Computed values

AFQMC on the volume (with the RPA's size correction and r²SCAN's curve) predicts that F2 Sr2 Te1 (space group I4/mmm) has a B$_0$ (AFQMC) of 51.5 GPa and a volume from auxiliary-field quantum Monte Carlo of 22.69 Å^3/atom.
AFQMC on the volume (with the RPA's size correction) gives Mg3BN3 (space group P63/mmc) a B$_0$ (AFQMC) of 105.3 GPa, a volume from auxiliary-field quantum Monte Carlo of 12.49 Å^3/atom and an auxiliary-field quantum Monte Carlo correction to the volume of 1.0 %. In experiments on it, the volume is 12.46 Å³/atom (diffraction).
AFQMC on the volume (with the RPA's size correction) gives Al1 C1 O1 Sc1 (space group R$\bar{3}$m) a B$_0$ (AFQMC) of 183.4 GPa, a volume from auxiliary-field quantum Monte Carlo of 11.63 Å^3/atom and an auxiliary-field quantum Monte Carlo correction to the volume of 0.3 %. Experiment gives it a volume of 11.55 Å³/atom (293 K, diffraction).
AFQMC on the volume (with the RPA's size correction) gives As1 Mg2 P3 Sn2 (space group C2) a B$_0$ (AFQMC) of 62.7 GPa, a volume from auxiliary-field quantum Monte Carlo of 25.25 Å^3/atom and an auxiliary-field quantum Monte Carlo correction to the volume of -1.5 %.
AFQMC on the volume (with the RPA's size correction) gives Zn3WN4 (space group Pmn21) a B$_0$ (AFQMC) of 146.4 GPa, a volume from auxiliary-field quantum Monte Carlo of 12.32 Å^3/atom and an auxiliary-field quantum Monte Carlo correction to the volume of 1.1 %.
AFQMC on the volume (with the RPA's size correction) gives Cs3OCl (space group Pm-3m) a B$_0$ (AFQMC) of 19.2 GPa, a volume from auxiliary-field quantum Monte Carlo of 36.74 Å^3/atom and an auxiliary-field quantum Monte Carlo correction to the volume of -2.5 %. In the lab, Cs3OCl (Pnma) shows a volume of 34.30 Å³/atom (diffraction).
AFQMC on the volume (with the RPA's size correction) predicts that half-Heusler LiCdAs (space group F-43m) has a B$_0$ (AFQMC) of 61.5 GPa, a volume from auxiliary-field quantum Monte Carlo of 20.40 Å^3/atom and an auxiliary-field quantum Monte Carlo correction to the volume of -1.1 %.
AFQMC on the volume (with the RPA's size correction and r²SCAN's curve) gives cubic antiperovskite Sr$_3$BiN a B$_0$ (AFQMC) of 47.1 GPa and a volume from auxiliary-field quantum Monte Carlo of 28.16 Å^3/atom.
AFQMC on the volume (with the RPA's size correction and r²SCAN's curve) predicts that aluminum selenide (space group Cc) has a B$_0$ (AFQMC) of 35 GPa and a volume from auxiliary-field quantum Monte Carlo of 24.72 Å^3/atom. As measured, it has a volume of 24.63 Å³/atom (diffraction).
AFQMC on the volume (with the RPA's size correction) predicts that chalcopyrite NaPN$_2$ has a B$_0$ (AFQMC) of 147.6 GPa, a volume from auxiliary-field quantum Monte Carlo of 10.72 Å^3/atom and an auxiliary-field quantum Monte Carlo correction to the volume of -0.1 %. Experiment gives it a volume of 10.78 Å³/atom (diffraction).
AFQMC on the volume (with the RPA's size correction) gives AlGeO3 (space group P-31m) a B$_0$ (AFQMC) of 155 GPa, a volume from auxiliary-field quantum Monte Carlo of 11.67 Å^3/atom and an auxiliary-field quantum Monte Carlo correction to the volume of 0.2 %.
AFQMC on the volume (with the RPA's size correction) gives monocalcium aluminate (space group P2$_1$/m) a B$_0$ (AFQMC) of 169.2 GPa, a volume from auxiliary-field quantum Monte Carlo of 10.40 Å^3/atom and an auxiliary-field quantum Monte Carlo correction to the volume of 0.7 %. Experiment gives CaAl2O4 (P21/c) a volume of 12.76 Å³/atom (diffraction).
AFQMC on the volume (with the RPA's size correction) predicts that scheelite-type zirconium germanate has a B$_0$ (AFQMC) of 240 GPa, a volume from auxiliary-field quantum Monte Carlo of 10.39 Å^3/atom and an auxiliary-field quantum Monte Carlo correction to the volume of -0.9 %. Experimentally, it has a bulk modulus of 238 GPa (high-pressure angle-dispersive powder X-ray diffraction) and a volume of 10.41 Å³/atom (diffraction).
AFQMC on the volume (with the RPA's size correction) gives ilmenite magnesium metastannate a B$_0$ (AFQMC) of 154 GPa, a volume from auxiliary-field quantum Monte Carlo of 11.25 Å^3/atom and an auxiliary-field quantum Monte Carlo correction to the volume of -0.4 %.
AFQMC on the volume (with the RPA's size correction) predicts that Al2 C1 Te1 (space group I$\bar{4}$2d) has a B$_0$ (AFQMC) of 96.4 GPa, a volume from auxiliary-field quantum Monte Carlo of 18.70 Å^3/atom and an auxiliary-field quantum Monte Carlo correction to the volume of 0.2 %.
AFQMC on the volume (with the RPA's size correction) gives Ca1 Cd2 P2 (space group P$\bar{3}$m1) a B$_0$ (AFQMC) of 65.8 GPa, a volume from auxiliary-field quantum Monte Carlo of 22.07 Å^3/atom and an auxiliary-field quantum Monte Carlo correction to the volume of -1.6 %. In experiments on Ca1 Cd2 P2 (P-3m1), the volume is 22.28 Å³/atom (diffraction).